DFT results

V$_2$WC$_3$ in P$\bar{6}$2c was studied in PET-OMAD-S (machine-learned potential), where its VRH shear modulus G equals 200.6 GPa, its isotropic Young's modulus in the Voigt–Reuss–Hill (VRH) scheme equals 494.5 GPa, its elastic modulus C$_{11}$ equals 543.0 GPa, its elastic modulus C$_{12}$ equals 146.6 GPa, its elastic modulus C$_{13}$ equals 176.1 GPa and its elastic modulus C$_{33}$ equals 724.3 GPa.

Experiment gives Al (Fm-3m) a volume of 16.41 Å³/atom (diffraction). face-centered cubic Al (relaxed from I4/mmm) was studied in r²SCAN+rVV10, where its mean atomic volume equals 15.8 Å³/atom.

Ta2Nb2VMoN6 in P-6 (+3% uniaxial strain along [0001]) was studied in PET-OMAD-S (machine-learned potential), where its ΔE vs. the undeformed cell equals 14.84 meV/atom and its uniaxial stress (tension positive) equals 14.62 GPa.

As measured, unstrained Sc2O3 (cubic, Ia-3) has a band gap of 6.0 eV. Within PBEsol0, Sc$_2$O$_3$ in R3m (uniaxial strain ε = +2.4% along [11$\bar{2}$0]) is found to have a calculated energy gap of 5.29 eV.

HfMoSi in Pnma ([010], [001] shear strain component = +2.25%) was studied in PBEsol, where its density of electronic states g(E) within roughly 0.4 eV on either side of the Fermi level equals 0.432 states/eV per atom, its ΔE vs. the undeformed cell equals 3.362 meV/atom and its shearing stress equals 2.974 GPa.

Within SevenNet-l3i5 (machine-learned potential), antiperovskite Sc3AlC in Pm-3m is found to have a formation energy from the elements of -0.64 eV atom⁻¹.

Within PBE, a sheet of BiSBr is found to have an effective mass of electrons of 0.14 m_e.

Within revPBE, Sr$_2$ZrSnO$_6$ in I4/m (remark: doubtful: it includes the strain energy of another functional's geometry) is found to have an energy relative to the Amm2 phase of -40.32 meV/atom.

Within PBE, TmMn6Sn6 in P6/mmm is found to have a mean atomic volume of 17.7 Å³/atom.

Within CHGNet 0.3.0 (machine-learned potential), Pb$_3$Si$_3$WO$_{12}$ in R3 is found to have a VRH shear modulus G of 7.87 GPa, an isotropic Young's modulus in the Voigt–Reuss–Hill (VRH) scheme of 22.27 GPa, an elastic modulus C$_{11}$ of 50.86 GPa, an elastic modulus C$_{12}$ of 40.55 GPa, an elastic modulus C$_{13}$ of 38.10 GPa and an elastic modulus C$_{33}$ of 57.93 GPa.

Within PBEsol, Co$_2$PtNi in Cmmm is found to have a density of electronic states g(E) within roughly 0.2 eV on either side of the Fermi level of 1.114 states/eV per atom, a ⟨v$_F$⟩ of 3.212 10⁵ m/s, an electron spin polarization in an energy window around E$_F$ of -66.86 %, a largest local spin magnetic moment μ$_{spin}$ of 1.687 Bohr magnetons, a polarization-averaged intraband plasma energy of 6.288 eV and an orientation-averaged ρλ product of 6.332 10⁻¹⁶ Ω m².

TaSbO$_5$ in I4mm (at a pressure of 3 GPa) was studied in PBE, where its relative volume change equals -2.492 %.

In experiments on Co2Sn (P63/mmc) at ambient pressure, the volume is 12.62 Å³/atom (diffraction). Co$_2$Sn in P6$_3$/mmc (at a pressure of 10 GPa) was studied in PET-OMat-S (machine-learned potential), where its mean atomic volume equals 13.1 Å³/atom.

In the lab, unstrained SiC (3C, F-43m) shows a band gap of 2.36 eV (approximate). zinc-blende SiC (biaxially strained by +1% in the (001) plane) was studied in GW (G0W0 from LDA), where its calculated energy gap equals 2.08 eV.

Within CHGNet 0.3.0 (machine-learned potential), CdZn$_3$S$_2$Te$_2$ in P$\bar{4}$m2 (biaxially strained by -1.6% in the (001) plane) (remark: doubtful: it relaxed to a cell whose proportions differ from the given one's by over 8%) is found to have a mean atomic volume of 25.9 Å³/atom.

Within PBE, GaAlAsSb in R3m (remark: without LO-TO splitting) is found to have a highest optical phonon frequency at Γ of 311 cm⁻¹.

In experiments on unstrained RuO2 (tetragonal, P42/mnm), a = 4.51, c = 3.11 Å and the density is 6.97 g/cm³ (relative density). rutile RuO$_2$ (uniaxial strain ε = -0.5% along [001]) was studied in PBEsol, where its lattice parameter along the a axis equals 4.475 Å, its cell parameter along the c axis equals 3.076 Å, its calculated density equals 7.175 g/cm^3, its average nearest-neighbor distance ⟨d$_{NN}$⟩ equals 1.934 Å, its shortest O nearest-neighbour distance equals 1.934 Å and its longest O bond length in the first coordination shell equals 1.970 Å.

AuAg$_3$In$_2$ in P$\bar{6}$m2 was studied in PBEsol, where its mean atomic volume equals 18.5 Å³/atom.

Within PBE, Ba2FeTaO6 in P4/mmm (at 12 GPa) is found to have a magnetic moment of 0.37 μB per atom.

Within HSE06@PBE, a 2D sheet of MoSTe is found to have a calculated direct gap E$_g$,dir of 1.974 eV.

Hf$_2$ZrS$_6$ in R$\bar{3}$ (biaxially strained by +1% in the (0001) plane) was studied in vdW-DF-cx, where its softest optical mode frequency at q = 0 (negative if unstable) equals 52.82 cm⁻¹.

A 2D sheet of MoS$_2$ was studied in LDA (remark: without LO-TO splitting), where its highest optical phonon frequency at Γ equals 478 cm⁻¹.

HfTiNb$_2$O$_8$ in C222 was studied in vdW-DF-cx, where its magnetic moment equals 0.08 μB per atom.

Hf2ZrC3 in Immm was studied in PBEsol, where its formation energy from the elements equals -1.00 eV atom⁻¹.

Cd2SSe in P-4m2 was studied in revPBE, where its hole effective mass m$_h$* harmonically averaged over directions equals 0.241 m_e.

Within PET-MAD-S 1.6 (machine-learned potential), CaZn$_2$P$_2$ in P$\bar{3}$m1 ((0001) biaxial strain, ε$_∥$ = +2%, ε$_⊥$ = 0) is found to have a ΔE vs. the undeformed cell of 8.144 meV/atom and a ⟨σ$_∥$⟩ (tension positive) of 3.281 GPa.

CdHgSTe in P3m1 (biaxially strained by -1% in the (0001) plane) was studied in PW91, where its mean atomic volume equals 31.1 Å³/atom.

TiNbO4 in I-4m2 (-1.2% biaxial strain in the (001) plane) was studied in PBEsol, where its lattice parameter along the a axis equals 3.854 Å, its cell parameter along the c axis equals 9.790 Å, its calculated density equals 4.676 g/cm^3, its average nearest-neighbor distance ⟨d$_{NN}$⟩ equals 1.973 Å, its shortest O nearest-neighbour distance equals 1.973 Å and its longest O bond length in the first coordination shell equals 2.024 Å.

Within AM05, Ge$_3$In$_2$O$_6$ in I4/mmm (remark: doubtful: it includes the strain energy of another functional's geometry) is found to have a formation energy from the elements of -0.86 eV atom⁻¹.

Measurements on unstrained GeO2 (rutile, P42/mnm) find a band gap of 4.68 eV (10 K, optical absorption). tetragonal GeO$_2$ ((001) biaxial strain, ε$_∥$ = +2%, ε$_⊥$ = 0) was studied in HSE06@PBE, where its calculated direct gap E$_g$,dir equals 2.604 eV.

KLaRu$_2$Se$_6$ in P4/mmm was studied in PBE, where its mean atomic volume equals 24.2 Å³/atom.

Within PBE+D3(BJ), BiSbSeTe$_2$ in R3m is found to have a lattice parameter along the a axis of 4.243 Å, a cell parameter along the c axis of 29.55 Å, a calculated density of 7.192 g/cm^3 and an average nearest-neighbor distance ⟨d$_{NN}$⟩ of 3.018 Å.